Computed values

r2SCAN predicts that the (0001) surface of rhombohedral HfFe3Co8Ga4 [R-3m] has a surface energy per unit area of 2.17 J m⁻².
RPBE gives the (101) surface of orthorhombic PrPdSn [Pnma] a RPBE molecular adsorption energy of N2 of -0.17 eV.
r2SCAN predicts that the (100) surface of orthorhombic Nb3SnH [Ama2] has a surface energy per unit area of 1.91 J m⁻².
HSE06 gives monoclinic CuTaO3 [C2/m] a theoretical smallest direct band-gap energy Eg,dir of 2.93 eV. Measurements on CuTaO3 (R-3c) find a band gap of 2.23 eV (powder, diffuse reflectance).
r2SCAN gives trigonal Li3Cu4Si2 [P-3m1] a crystallographic density Dx of 5.17 g/cm3, a formation energy with respect to competing phases of 19 meV per atom, an E_coh of 3.51 eV atom⁻¹ and a DOS(EF) of 0.26 per eV per atom.
r2SCAN predicts that beta-CdP2 [P43212] (remark: no self-trapped carrier was found) has a self-trapping energy for holes of 0.00 eV.
r2SCAN predicts that monoclinic FeRhSb6 [C2/m] has an enthalpy of formation of -0.20 eV atom⁻¹.
RPBE gives the (010) surface of Mo3B [Cmcm] an adsorption energy of atomic hydrogen at the GGA-RPBE level of -0.953 eV, an E_ads of CO (RPBE) of -1.98 eV and a ΔE(*H) − ΔE(*CO) (GGA-RPBE) of 1.02 eV.
HSE06 gives monoclinic Ag8Hg4Ge3NbTe8S8 [C2] a theoretical band gap of 0.53 eV.
r2SCAN+U gives the (01-1) surface of triclinic TiV15O24 [P1] (on: anion) an E_ads(H) on an anion of -0.41 eV.
r2SCAN+rVV10 predicts that beta-tellurium trioxide has a bulk modulus B of 119 GPa.
r2SCAN predicts that ThOS [P4/nmm] has a net magnetic moment μ of 0.00 μ_B/atom.
r2SCAN gives orthorhombic V72SnGe23N24 [Fmm2] (remark: the magnetic order is undecided) a maximum atomic magnetic moment μ_max of 0.69 μ_B, a μ_0M_s of 0.01 T and a spin polarization ratio at the Fermi energy (absolute value) of 2 %.
r2SCAN+rVV10 gives rhombohedral Bi2GeTe4 [R-3m] a net magnetic moment μ of 0.00 μ_B/atom.
a search for surface states (r2SCAN+rVV10) gives tetragonal Ag2BeSiTe4 [I-4] (face: (0 0 1)) a theoretical combined extension of occupied and unoccupied surface states into the gap of 0.20 eV, a theoretical in-gap extent of occupied surface states above the bulk VBM of 0.20 eV and a theoretical in-gap extent of unoccupied surface states below the bulk CBM of 0.00 eV.
r2SCAN predicts that monoclinic LaSc7In8Se16 [C2/m] has a V/N of 26.4 Å3/atom.